Simulation summary

We ran PBE+D3(BJ) on a 2D slab of cadmium chloride (CdCl2) in R-3m (4 monolayers) and found that its cleaving energy is 0.20 J/m^2. When a (11-20)-oriented Sn2GeSi surface in R3m (H-terminated 8.6 Å slab) is calculated with optB86b-vdW, the IP is 4.69 eV. We ran DFT-LDA on a (0 0 1)-oriented K2NiF4-type RuBa2O4 surface (t_film = 20.0 Å) and found that its work function is 2.32 eV. We ran GGA-PBEsol on a (1 1 0)-oriented rock-salt chromium nitride surface (t_film = 7.2 Å) (remark: not the ground state; doubtful: the cells may be in different spin or electronic states, so their differences needn't come from the stated change) and found that its specific surface energy is 1.64 J/m^2. We ran DFT-LDA on a P-for-Te substitution in indium monotelluride (InTe) in I4/mmm (+1% equibiaxial strain parallel to (001), P doping level 12.5%) and found that its N(E) within ~0.4 eV of EF is 0.356 states/eV per atom. When a neutral Al-site vacancy in AlB3P2Sb2 in Cmm2 (32-atom host supercell, chemical potentials taken from the elemental phases) is calculated with GGA-PBEsol, the formation energy is 0.29 eV. We ran PET-MAD-S 1.6 (machine-learned potential) on Sn4SeS3 in Pm-3m and found that its max. Γ phonon freq. (computed cell) is 99.35 cm^-1. When a neutral H interstitial in Pt2Sn3 in P63/mmc (30-atom cell) is calculated with GGA-PBEsol, the displacement d_max of the most displaced host atom is 0.176 angstrom. We ran GGA-PBE on beta-lithium sulfate and found that its conduction-band effective mass is 0.64 mₑ. We ran r2SCAN+rVV10 on a (11-20)-oriented In2SiS surface in R3m (t_film = 4.3 Å) and found that its electron affinity (EA) is 3.65 eV. We ran r²SCAN on a Si-for-As substitution (site 1 of 6) in AlGaAs2 in P3m1 (1/18 substitution) and found that its lattice parameter a is 3.994 angstrom, its lattice parameter c is 19.85 angstrom, its average of the 4 shortest interatomic distances from the doping site is 2.429 angstrom and its volumetric strain based on volume per atom is 0.087 %. When orthorhombic zinc silicon nitride is calculated with GGA-PBEsol, the lattice parameter a is 5.240 angstrom, the unit cell dimension b is 6.241 angstrom, the lattice parameter c is 5.029 angstrom, the density is 4.906 g/cm³, the mean nearest-neighbour (NN) spacing is 1.815 angstrom and the smallest interatomic separation is 1.741 angstrom. When it is measured, a = 5.246, b = 6.28, c = 5.022 Å (powder XRD, on the paper's own axes). We ran HSE06@PBE on a neutral F vacancy in matlockite-type BaFBr in P4/nmm (24-atom cell) and found that its theoretical widest band gap in the vicinity of the Fermi level is 4.269 eV, its theoretical energy gap between occupied and unoccupied states is 1.091 eV and its maximum site-projected spin moment is 0.028 μB. In experiments on undoped BaFBr (P4/nmm), the optical gap is 7.6 eV (excitation spectrum threshold). We ran MACE-MPA-0 (machine-learned potential) on Au6Pt6WMo3 in I4mm and found that its G_Hill is 44.27 GPa, its modulus of elasticity (Hill average) is 123.2 GPa, its max. Γ phonon freq. (computed cell) is 162.6 cm^-1 and its enthalpy of mixing ΔH_mix from the P4mm end members Mo2Pt3Au3 and W2Pt3Au3 is -6.466 meV per atom. We ran GGA-PBE on Fe substituting for Ni (next to 4 Pt and 6 Si) in Pt4Ni4Ge3Si5 in Pm (1 in 8) and found that its N(E) within ~0.4 eV of EF is 0.280 states/eV per atom. When a (0 1 0)-oriented CuCoSi2 surface in Pmn2_1 (t_film = 5.2 Å) is calculated with GGA-PBE, the work function is 4.65 eV. We ran GGA-PBE on a (0 1 0)-oriented WZrN2O2 surface in Pc (t_film = 10.2 Å) and found that its theoretical lowest direct bandgap is 2.140 eV. When RuFe2Ni in P4/mmm is calculated with SevenNet-0 (machine-learned potential), the average volume per atom is 12.5 Å^3/atom. We ran GGA-PBEsol on a (1 0 0)-oriented orthorhombic osmium diboride surface (t_film = 7.2 Å) and found that its specific surface energy is 2.90 J/m^2. We ran PET-OMat-S (machine-learned potential) on a (11-20)-oriented Al2Ga2P3As surface in R3m (t_film = 5.9 Å) and found that its specific surface energy is 0.80 J/m^2. When the (10-10) surface of Y2CO in R-3m (6.0 Å film) is calculated with GGA-PBEsol, the work function is 3.45 eV. We ran GGA-PBE on the (1 1 0) surface of rubidium auride (RbAu) in Pm-3m (t_film = 11.9 Å) and found that its theoretical lowest direct bandgap is 0.960 eV. When the (1 1 0) surface of niobium nitride (NbN) in I4_1md (t_film = 17.5 Å) is calculated with DFT-LDA (remark: doubtful: it includes the strain energy of another functional's geometry), the specific surface energy is 3.42 J/m^2. When the (001) surface of Fe in Fm-3m (8.5 Å film) is calculated with r2SCAN+rVV10 (remark: doubtful: it includes the strain energy of another functional's geometry), the specific surface energy is 4.11 J/m^2. As measured, Fe (phase not stated) has a mean surface energy of 1.915 J/m² (at high temperature, in vacuum or inert gas, zero creep).